Simulation summary

A two-dimensional crystal of monoclinic WReSe4 (Cm, #8) (1L) was studied in optB88-vdW, where its electronic density of states near the Fermi level (within about 0.2 eV) equals 0.378 states/eV per atom. CsCl-type SiCo was studied in PBE, where its electronic density of states near the Fermi level (within about 0.2 eV) equals 0.824 states/eV per atom, its Fermi velocity averaged over the Fermi surface equals 2.545 10⁵ m/s, its degree of spin polarisation around E_F equals -57.49 % and its maximum atom-resolved spin moment equals 0.620 μB. tetragonal SnGeSb2 (I-42d, #122) was studied in PBEsol, where its electronic density of states near the Fermi level (within about 0.2 eV) equals 0.521 states/eV per atom. The (11-20) surface of CoNiSi4 (R-3m) (7.5 Å film) was studied in PBEsol, where its electronic density of states near the Fermi level (within about 0.2 eV) equals 0.386 states/eV per atom. The (001) surface of MoFe2B4 (Immm) (6.2 Å film) was studied in r2SCAN, where its electronic density of states near the Fermi level (within about 0.2 eV) equals 0.314 states/eV per atom, its degree of spin polarisation around E_F equals -25.43 % and its maximum atom-resolved spin moment equals 1.983 μB. rhombohedral CuGaTe2 (11-20) (R-3m, #166) (d_slab = 8.1 Å) was studied in rSCAN, where its electronic density of states near the Fermi level (within about 0.2 eV) equals 0.417 states/eV per atom. Within PBE, orthorhombic HfZrTiN3 (010) (Imm2, #44) (d_slab = 4.4 Å) is found to have an electronic density of states near the Fermi level (within about 0.2 eV) of 0.487 states/eV per atom. Within revPBE, tetragonal ZrTiCoSi2 (100) (I-4m2, #119) (d_slab = 7.5 Å) is found to have an electronic density of states near the Fermi level (within about 0.2 eV) of 0.679 states/eV per atom, a degree of spin polarisation around E_F of -16.36 % and a maximum atom-resolved spin moment of 0.775 μB. orthorhombic CoNiB (010) (Ima2, #46) (d_slab = 4.9 Å) was studied in r2SCAN, where its electronic density of states near the Fermi level (within about 0.2 eV) equals 0.657 states/eV per atom, its degree of spin polarisation around E_F equals -30.56 % and its maximum atom-resolved spin moment equals 1.628 μB. Within PBE, InGaAlBSb4 (Cm) is found to have an electronic density of states near the Fermi level (within about 0.2 eV) of 0.087 states/eV per atom. Within PBEsol, monoclinic HfZrCN (010) (P2_1/m, #11) (d_slab = 4.9 Å) is found to have an electronic density of states near the Fermi level (within about 0.2 eV) of 0.420 states/eV per atom. Cu2Sb-type MnAlGe (P4/nmm, #129) was studied in PBE, where its electronic density of states near the Fermi level (within about 0.2 eV) equals 0.538 states/eV per atom, its degree of spin polarisation around E_F equals -33.27 % and its maximum atom-resolved spin moment equals 1.829 μB. In experiments on it, the ordered moment is 1.4 μB (powder, for Mn, neutron diffraction). Within PBE, hexagonal LaAgCu (P-6m2, #187) is found to have an electronic density of states near the Fermi level (within about 0.2 eV) of 0.705 states/eV per atom and a Fermi velocity averaged over the Fermi surface of 4.853 10⁵ m/s. Within PBEsol, orthorhombic Au4Ag (001) (Immm, #71) (d_slab = 22.1 Å) is found to have an electronic density of states near the Fermi level (within about 0.2 eV) of 0.277 states/eV per atom. Within PBEsol, monoclinic WIrO4 (001) (P2_1/c, #14) (d_slab = 10.4 Å) is found to have an electronic density of states near the Fermi level (within about 0.2 eV) of 0.287 states/eV per atom. orthorhombic NbMo5 (010) (Cmmm, #65) (d_slab = 8.9 Å) was studied in PBEsol, where its electronic density of states near the Fermi level (within about 0.2 eV) equals 0.871 states/eV per atom. D1a WNi4 (110) (d_slab = 4.0 Å) was studied in PBE, where its electronic density of states near the Fermi level (within about 0.2 eV) equals 1.227 states/eV per atom. trigonal TiNbAlC (10-10) (P-3m1, #164) (d_slab = 10.6 Å) was studied in PBE, where its electronic density of states near the Fermi level (within about 0.2 eV) equals 0.636 states/eV per atom. L12 MnNi3 (111) (Pm-3m, #221) (d_slab = 4.1 Å) was studied in PBEsol, where its electronic density of states near the Fermi level (within about 0.2 eV) equals 1.210 states/eV per atom, its degree of spin polarisation around E_F equals -59.40 % and its maximum atom-resolved spin moment equals 3.655 μB. Within PBE, tetragonal TiCoNiSi2 (100) (I-4m2, #119) (d_slab = 7.1 Å) is found to have an electronic density of states near the Fermi level (within about 0.2 eV) of 0.862 states/eV per atom. A two-dimensional crystal of monoclinic ZrTiTe4 (P2/m, #10) (3-layer) was studied in LDA (remark: doubtful), where its electronic density of states near the Fermi level (within about 0.2 eV) equals 0.367 states/eV per atom. orthorhombic Nb2RhGa (110) (Pmmm, #47) (d_slab = 4.6 Å) was studied in PBE, where its electronic density of states near the Fermi level (within about 0.2 eV) equals 1.118 states/eV per atom. tetragonal CoCdAs (100) (P4/nmm, #129) (d_slab = 10.0 Å) was studied in PBE, where its electronic density of states near the Fermi level (within about 0.2 eV) equals 0.779 states/eV per atom, its degree of spin polarisation around E_F equals 3.16 % and its maximum atom-resolved spin moment equals 0.293 μB. Within r2SCAN, monoclinic Mn2AlAs (100) (P2_1, #4) (d_slab = 14.1 Å) is found to have an electronic density of states near the Fermi level (within about 0.2 eV) of 0.508 states/eV per atom, a degree of spin polarisation around E_F of -25.51 % and a maximum atom-resolved spin moment of 3.414 μB.